Q: What does MS-B86bl give for ordered Hg0.375Cd0.625S (R3m)?
A: The hole mass (harmonic mean over directions) is 0.215 m_e.

Task: estimate the PBEsol result for InGa4BSb6 (P3m1).
Answer: bulk modulus 53 GPa

Task: estimate the HSE03 result for LaNiGa5 (P4/mmm).
Answer: volume 18.9 Å³ per atom

Q: What does HSE12s give for B2 ScRu?
A: The density of states within about 0.4 eV of the Fermi level is 0.504 states/eV per atom.

Q: What does PBEsol give for SrMg3SnN4 (Cm) (remark: without LO-TO splitting)?
A: The highest zone-center phonon is 699 cm⁻¹.

Task: estimate the DD-RSH-CAM result for beryllium telluride (P-3m1).
Answer: calculated band gap 2.81 eV
Experiment gives BeTe (zinc blende, F-43m) a band gap of 2.8 eV (300 K, indirect, optical reflection).

Task: estimate the PBEsol result for Cu3AlS4 (I-42m).
Answer: density of states within about 0.2 eV of the Fermi level 0.667 states/eV per atom, shear modulus (Hill average) 23.51 GPa, Young's modulus (Hill average) 65.06 GPa, elastic constant C11 106.3 GPa, elastic constant C12 86.84 GPa and elastic constant C13 83.07 GPa

Task: estimate the HSE03 result for CrSeTe (P3m1).
Answer: magnetic moment 0.82 μB per atom

Q: What does PET-MAD-S 1.6 (machine-learned potential) give for Mg2RhIn3 (R-3m)?
A: The bulk modulus is 80 GPa.

Q: What does rVV10 give for Ga2TeSH2 (P1)?
A: The volume is 21.7 Å³ per atom.

Task: estimate the PET-OMat-S (machine-learned potential) result for CsGeBr3 (Pnma) (remark: without LO-TO splitting).
Answer: highest zone-center phonon 191 cm⁻¹
As measured, CsGeBr3 (R3m) has a highest zone-centre phonon of 160 cm⁻¹ (powder, unpolarised Raman).

Q: What does mBEEF give for TiAgZn2 (Fm-3m) (on the lattice of ZrAgZn2)?
A: The density of states within about 0.2 eV of the Fermi level is 0.648 states/eV per atom and the mean Fermi velocity is 3.320 10⁵ m/s.

Q: What does r2SCAN give for NbVFe (Imma) (-2.4% biaxial strain in the (010) plane)?
A: The lowest optical phonon at the zone centre (negative if imaginary) is 115.0 cm⁻¹.

Task: estimate the SOGGA result for TaVIr6Al4 (I4/mmm).
Answer: density of states within about 0.4 eV of the Fermi level 0.372 states/eV per atom, shear modulus (Hill average) 148.1 GPa, Young's modulus (Hill average) 376.1 GPa, Poisson's ratio (Hill average) 0.270, longitudinal speed of sound in a polycrystal 5.581 km/s and transverse speed of sound in a polycrystal 3.133 km/s

Q: What does LDA give for ZnTiF6 (R-3)?
A: The volume is 11.9 Å³ per atom.

Q: What does r2SCAN give for ordered ZrTe0.75Se0.25 (I4mm)?
A: The density of states within about 0.4 eV of the Fermi level is 0.571 states/eV per atom, the highest zone-centre vibration of the computed cell is 214.6 cm⁻¹ and the energy of mixing from ZrSe and ZrTe in the P4/nmm structure is 13.74 meV/atom.

Task: estimate the HSE12s result for LaScCS (R3m).
Answer: calculated band gap 0.84 eV

Q: What does r2SCAN give for Sc3Cu2Zn (P4/mmm) (+1% uniaxial strain along [110])?
A: The density of states within about 0.2 eV of the Fermi level is 0.627 states/eV per atom, the energy relative to the unstrained cell is 0.811 meV/atom and the uniaxial stress, positive in tension is 1.205 GPa.

Q: What does HSE03 give for Ba2VO4 (I4/mmm)?
A: The largest spin moment on one atom is 0.843 μB.

Q: What does PET-OMat-S (machine-learned potential) give for PtNi5 (P-6m2) (+1.5% biaxial strain in the (0001) plane)?
A: The lowest optical phonon at the zone centre (negative if imaginary) is 52.77 cm⁻¹.

Task: estimate the HSE06 result for GaAl5SbAs5 (P3m1) (-1.5% biaxial strain in the (0001) plane).
Answer: strain normal to the (0001) plane 0.660 %

Q: What does HSE06+BSE give for ordered Ba0.5Sr0.5AlGaO4 (P-3)?
A: The refractive index at 589 nm with excitons is 1.854.

Q: What does PBEsol give for BaTaBiO6 (P312)?
A: The elastic Debye temperature is 280.8 K.

Q: What does MS2 give for ZnNi2Sb (Fm-3m)?
A: The density of states within about 0.2 eV of the Fermi level is 0.344 states/eV per atom and the mean Fermi velocity is 7.159 10⁵ m/s.

Q: What does PBEsol give for HfRuCuSi2 (I-4m2) (+1.5% biaxial strain in the (001) plane)?
A: The lowest optical phonon at the zone centre (negative if imaginary) is 113.0 cm⁻¹.

Task: estimate the LDA result for MoPt2-type VNi2 (-0.8% biaxial strain in the (001) plane).
Answer: density of states within about 0.2 eV of the Fermi level 0.833 states/eV per atom and mean Fermi velocity 3.560 10⁵ m/s

Task: estimate the PBEsol+D3(BJ) result for PbSi2CGe2 (P3m1) (+2% biaxial strain in the (11-20) plane).
Answer: density of states within about 0.2 eV of the Fermi level 0.072 states/eV per atom, energy relative to the unstrained cell 8.841 meV/atom and mean in-plane stress, positive in tension 3.449 GPa

Task: estimate the RPA@PBEsol result for full-Heusler FeCo2Ge (remark: doubtful: it includes the strain energy of another functional's geometry).
Answer: formation energy -0.17 eV per atom
In the lab, it shows a formation enthalpy of -46.39 kJ/mol (powder, 298 K, high-temperature direct synthesis calorimetry).

Task: estimate the PET-OMat-S (machine-learned potential) result for hexagonal palladium monotelluride (-1.5% uniaxial strain along [0001]) (remark: without LO-TO splitting).
Answer: highest zone-center phonon 185 cm⁻¹

Task: estimate the r2SCAN result for Li2ThSnSe4 (P2/m) (-3% biaxial strain in the (001) plane, other dimensions held).
Answer: lowest optical phonon at the zone centre (negative if imaginary) 41.32 cm⁻¹

Q: What does LDA give for ordered CaAuAs0.5P0.5 (Cm)?
A: The volume is 20.8 Å³ per atom.

Q: What does WC give for wurtzite zinc monoxide (+0.8% biaxial strain in the (10-10) plane)?
A: The calculated band gap is 0.66 eV.
Measurements on unstrained ZnO (adamantine, P63mc) find a band gap of 3.3 eV (300 K).